Within WC, neutral Al_{P} in NiAs-type AlP in P63/mmc, No. 194 (72-atom simulation cell, P-rich chemical potentials) (remark: doubtful: it includes the strain energy of another functional's geometry) is found to have a ΔEf of 2.98 eV.

Pd substituting for Ta in Ta2O5 in Cmmm (8.33% Pd) was studied in DD-r2SCANH, where its total magnetization of the cell equals 1 μB and its highest spin moment of any atom equals 0.376 μB.

Within DD-r2SCANH, Se_{Te} (next to 1 Ba, 2 Ca and 3 Sr) in ordered Ba0.25Sr0.5Ca0.25Te in P2/m, No. 10 (1/16 substitution) is found to have a calculated widest gap in the density of states around EF of 2.899 eV and a calculated gap between the highest occupied and lowest unoccupied levels of 2.899 eV.

Within DFT-PBEsol, the (010) surface plane of RbGeF2Cl in P21/m, No. 11 (15.0 Å thick film) is found to have a valence band maximum below the vacuum level of 5.66 eV.

The (10-11) surface of geikielite (MgTiO3) in R-3 (16.7 Å film) was studied in DFT (LDA), where its calculated bandgap equals 3.41 eV. Experimentally, bulk MgTiO3 (R-3) has a band gap of 3.7 eV (298 K).

The (001) surface plane of BaIn4Ge2 (barium indium germanide) in P42/mnm, No. 136 (8.9 Å thick film) was studied in DFT-HSE06, where its calculated bandgap equals 0.00 eV.

Within vdW-DF-cx, PdNi2B in Cmcm is found to have an electronic density of states near the Fermi level (within about 0.4 eV) of 0.732 states/eV per atom.

Within BEEF-vdW, K_{Ba} in Ba3Nb4O12 (barium niobium oxide) in Im-3m, No. 229 (1/6 substitution) is found to have an electronic density of states near the Fermi level (within about 0.4 eV) of 0.167 states/eV per atom.

Sn_{P} in CrLaP2O8 in P-3, No. 147 (1/6 substitution) was studied in r2SCAN+rVV10, where its total magnetization of the cell equals 8 μB and its highest spin moment of any atom equals 2.260 μB.

EuPtGe3 (europium platinum germanide) in I4mm, No. 107 was studied in DFT-HSE06, where its magnetic moment equals 1.38 Bohr magnetons per atom. Experiment gives EuPtGe3 (I4mm) a saturation moment per atom of 1.3 μB (BaNiSn3-type tetragonal, single crystal, in a saturating field, 1.85 K, magnetisation).

Within DFT-PBEsol, neutral V_{Ir} (site 2 of 2) in Ir3CuAl4 intermetallic in P4/mmm, No. 123 (32-site supercell, all Δμ = 0 relative to the elemental phases) is found to have a ΔEf of 1.72 eV.

Within r2SCAN+D3(BJ), Au4Cu3In intermetallic in C2/m, No. 12 is found to have an electronic density of states near the Fermi level (within about 0.4 eV) of 0.284 states/eV per atom.

Within DFT-PBEsol, the (100) surface plane of Ta6CrRu intermetallic in I4/mmm, No. 139 (11.2 Å thick film) is found to have a work function φ of 4.65 eV.

A (111) film of WMo (about 7 Å thick, with Ru for the outermost W) was studied in optB86b-vdW, where its calculated bandgap equals 0.00 eV.

VGeO4 in I41md, No. 109 was studied in LDA+U, where its highest spin moment of any atom equals 1.021 μB.

Ti2TaAl9 intermetallic in C2/m, No. 12 was studied in DFT-r2SCAN, where its electronic density of states near the Fermi level (within about 0.4 eV) equals 0.327 states/eV per atom.

Within DFT-r2SCAN, Sr2SnSe4 (strontium tin selenide) in Ama2, No. 40 is found to have a lattice parameter along the a axis of 10.55 Å, a cell length b of 10.81 Å and a length of lattice vector c of 7.582 Å.

Within DFT-r2SCAN, the (001) surface plane of Au8Zn2Sn intermetallic in C2/m, No. 12 (12.8 Å thick film) is found to have an E_surf of 0.92 J/m^2.

Within DFT (LDA), ordered ReS0.5Se0.5Te in P-1, No. 2 (remark: doubtful: it includes the strain energy of another functional's geometry) is found to have an E_form of -0.35 eV/atom.

Within DFT (LDA), As_{Sb} (site 1 of 2) in Ca8Sb5Te in I-4, No. 82 (1/10 substitution) is found to have an electronic density of states near the Fermi level (within about 0.4 eV) of 0.482 states/eV per atom.

As_{Mn} in MnN (manganese nitride) in I4/mmm, No. 139 (1/16 substitution) was studied in DFT-PBEsol, where its substitution energy E_sub equals 3.04 eV.

The (101) surface plane of Hf5MnSb2 (hafnium manganese antimonide) in I4/mcm, No. 140 (12.2 Å thick film) was studied in DFT-PBEsol, where its work function φ equals 3.76 eV.

Heusler AlPd2Sc was studied in DFT-PBEsol, where its electronic density of states near the Fermi level (within about 0.4 eV) equals 0.510 states/eV per atom.

The (110) surface of VFe2Pt2 in C2/m (9.5 Å film) was studied in DFT-PBEsol (remark: doubtful), where its work function φ equals 4.87 eV.